formula, symmetry, case, experimental value, functional, remark, result
GeSc2SeTe3, Imm2, "+1.5% uniaxial strain along [001], other dimensions held", -, PBEsol, doubtful: the gap is so narrow that the bands may be crossed or inverted, computed Eg 0.1 eV
RhCo3, P-6m2, +3.6% uniaxial strain along [0001], -, PBEsol, -, average lateral strain -0.724 %
Mg6As3Bi, "R-3m, no. 166", ε_biax = +1.5% in the (0001) plane, -, rSCAN, -, D(E) averaged from about 0.2 eV below to about 0.2 eV above EF 0.138 states/eV per atom
Zr3HfO8, "P-4m2, no. 115", -, -, PBE, -, ΔEf -3.4 eV/atom
CoFePt2Ni4, Pmmm, -1.6% biaxial strain in the (001) plane, -, LDA, -, volume per atom 11 Å³/atom
SnO2, -, "2D sheet, uniaxially strained in-plane by -1%, normal to a shortest lattice vector", -, vdW-DF2, doubtful, directionally averaged hole effective mass (harmonic mean) 4.126 m_0
ZrBr3, P63/mcm, +2.4% biaxial strain in the (11-20) plane, -, PBE+D3(BJ), -, energy relative to the unstrained structure 5.431 meV per atom; mean biaxial stress (tension positive) 1.123 GPa
InGaTe2, I222, at 1 GPa, -, mBJ, doubtful: the gap is so narrow that the bands may be crossed or inverted, computed min. direct gap 0.213 eV
MoTeC2Se2, "P2/m, no. 10", -, -, r2SCAN, -, D(E) averaged from about 0.2 eV below to about 0.2 eV above EF 0.291 states/eV per atom
PdAu2In3, R3m, -, -, PET-MAD-S 1.6 (machine-learned potential), -, bulk modulus K 81 GPa
GaV4S8, "F-43m, no. 216", -, saturation moment per atom 0.062 μB, SCAN, -, net spin moment 0.4 μ_B/atom
Co3RuSi4, "R3, no. 146", ε_biax = -1% in the (0001) plane, -, PBEsol, -, net spin moment 0.1 μ_B/atom
Bi, P4/nmm, at 0.5 GPa, Bi (R-3m) at ambient pressure: volume 35.38 Å³/atom (diffraction), optB88-vdW, -, volume per atom 35 Å³/atom
Nb3V3CN5, "Cm, no. 8", -, -, PET-OMAD-S (machine-learned potential), -, bulk modulus K 306 GPa
Al4Ir2Ru2Mo, "P3m1, no. 156", -1.5% axial strain in the [0001] direction, -, SCAN, -, volume per atom 16 Å³/atom
Co2Na7CsO6, "C2/m, no. 12", -, -, PBE+U, -, ΔEf -1.5 eV/atom
Cu2SiO4, "I4_1/amd, no. 141", "(001)-plane biaxial strain: +2.4%, cell clamped out of plane", -, LDA, -, D(E) averaged from about 0.4 eV below to about 0.4 eV above EF 0.590 states/eV per atom; largest local magnetic moment (spin contribution) 0.000 Bohr magnetons
CdZnCl4, -, sheet, -, LDA, -, computed Eg 4.0 eV
InNiCo2, "I4/mmm, no. 139", ε_biax = +1.2% in the (001) plane, -, r2SCAN, -, D(E) averaged from about 0.2 eV below to about 0.2 eV above EF 0.758 states/eV per atom; Fermi-surface average of vF 3.559 10⁵ m/s; spin polarisation in the vicinity of the Fermi level -56.77 %; largest local magnetic moment (spin contribution) 1.844 Bohr magnetons
VAg2O3F, "C2/c, no. 15", -, "VAg2O3F (P21/c): volume 13.13 Å³/atom (153 K, diffraction)", PBE+U, -, volume per atom 16 Å³/atom
WHfSi, "F-43m, no. 216", -, -, PBE, -, D(E) averaged from about 0.2 eV below to about 0.2 eV above EF 0.984 states/eV per atom; Fermi-surface average of vF 2.033 10⁵ m/s
TiHfN2, "P-6m2, no. 187", ε_biax = -1% in the (10-10) plane, -, PBEsol, doubtful, energy relative to the unstrained structure 4.330 meV per atom
TiO2, P6222, -, TiO2 (tetragonal): density 4.26 g/cm³ (colourless tetragonal form), PBEsol, -, lattice parameter along the a axis 5.713 Å; cell parameter along the c axis 6.275 Å; ρ_calc 2.243 g/cm3; avg. NN distance rNN 1.808 Å; minimum distance from Ti to any other atom 1.808 Å
Pb3TiZr2O9, Cmmm, at 3 GPa, -, LDA, -, electron effective mass m* 0.35 m_0